Computed values

r²SCAN predicts that Zn2Cd4SeTe5 (Pmm2) has a d_max from Cd to its first coordination shell of 2.825 Å. PW91 gives HfAlC2 (R-3m) (remark: without LO-TO splitting) a highest Γ-point phonon frequency of 654 cm⁻¹. SevenNet-l3i5 (machine-learned potential) gives Cu2SnO4 (I-42m) (remark: doubtful: it relaxed to a cell whose proportions differ from the given one's by over 8%; without LO-TO splitting) a highest Γ-point phonon frequency of 551 cm⁻¹. HSE06@PBE predicts that SnCdTe2 (R3m) (+1.5% shear strain between [1-100] and [11-20]) (remark: doubtful: the step to a band edge, which was taken from another method's bands, may not hold here) has a calculated E_gap of 0.2 eV. In experiments on unstrained TaCo3 (Pm-3m), the volume is 12.36 Å³/atom (diffraction). GGA-PBEsol gives gamma′-TaCo3 (biaxial ε_∥ = +1.5%, (111) plane) a V/N of 12 A^3/atom. GGA-PBE gives Mn2Fe2PdNi3 (Pmmm) (under uniaxial strain of +1.5% in the [010] direction) a d_max from Ni to its first coordination shell of 2.702 Å and a ⟨ε_⊥⟩ of -0.527 %. PET-OMat-S (machine-learned potential) predicts that FeCoB2 (P21/m) (remark: without LO-TO splitting) has a highest Γ-point phonon frequency of 728 cm⁻¹. r²SCAN gives Nb3TaO8 (C222) (+2% biaxial strain in the (100) plane) a V/N of 12 A^3/atom. r²SCAN predicts that B3AlIn2N6 (P31m) has a directional harmonic mean hole mass ⟨1/m_h*⟩⁻¹ of 0.659 m_0. PET-OMat-S (machine-learned potential) predicts that CrMoN2 (P3m1) has a formation energy of -0.5 eV atom⁻¹. MACE-MPA-0 (machine-learned potential) gives 3R-calcium digermanide a V/N of 24 A^3/atom. r²SCAN predicts that MgMn2O4 (Fddd) has a largest local magnetic moment (spin contribution) of 3.710 μB. rev-vdW-DF2 gives ordered TiS1.5Se0.5 (P3m1) (biaxial ε_∥ = +0.75%, (0001) plane) a V/N of 20 A^3/atom. LDA predicts that CoTe (cobalt(II) telluride) (P63/mmc) has a DOS within ~0.2 eV of E_F of 0.829 states/eV per atom and a mean magnitude of the group velocity on the Fermi surface of 3.450 10⁵ m/s. SevenNet-0 (machine-learned potential) gives VSn3S7Te (R3m) a VRH shear modulus G of 14.06 GPa, an E_Hill of 36.72 GPa, an elastic stiffness constant C11 of 49.49 GPa, an elastic stiffness constant C12 of 20.65 GPa, an elastic stiffness constant C13 of 21.10 GPa and an elastic stiffness constant C33 of 60.75 GPa. GGA-PBEsol predicts that ordered GeHf0.5Zr0.5O3 (I4mm) (6 GPa) has a lattice parameter along the a axis of 5.559 Å, a cell length c of 8.427 Å, a density of 6.516 g/cm³, an average nearest-neighbour interatomic distance of 2.027 Å and an average distance from the Zr site to its 5 nearest neighbors of 2.019 Å.